Q: What does DFT (PBE) give for Ru2Sb2TeS [P21] (remark: without LO-TO splitting)?
A: The top optical phonon is 335 cm-1.

Q: What does MACE-MPA-0+D3(BJ) (machine-learned potential) give for monoclinic ZnSnAsP [Cc, #9]?
A: The energy of formation is -0.16 eV/atom.

Task: estimate the ADP (force field) result for the (111) surface of Cr [Im-3m] (7.3 Å film).
Answer: surface energy 2.45 J/m2
Experimentally, Cr (Im-3m) has a mean surface energy of 2.3 J/m² (solid at melting point).

Task: estimate the PBE+D3(BJ) result for the (10-10) face of wurtzite AlP [P6_3mc, #186] (t_film = 16.6 Å).
Answer: computed smallest direct gap 1.924 eV
Experiment gives bulk AlP (F-43m) a smallest direct gap of 3.62 eV (experimental value from Madelung's handbook).

Task: estimate the DFT (PBE) result for the (11-20) surface of NaCuAs [P63/mmc] (4.1 Å film).
Answer: work function 4.57 eV

Q: What does DFT-LDA give for the (11-20) face of rhombohedral AuAgAl [R3m, #160] (t_film = 5.9 Å) (remark: doubtful: it includes the strain energy of another functional's geometry)?
A: The surface energy is 1.17 J/m2.

Task: estimate the DFT (PBEsol) result for hexagonal MoCoB [P-62m, #189].
Answer: energy of formation -0.42 eV/atom

Q: What does PET-OMAD-S+D3(BJ) (machine-learned potential) give for orthorhombic W2MoSi6 [C222, #21]?
A: The bulk modulus is 228 GPa.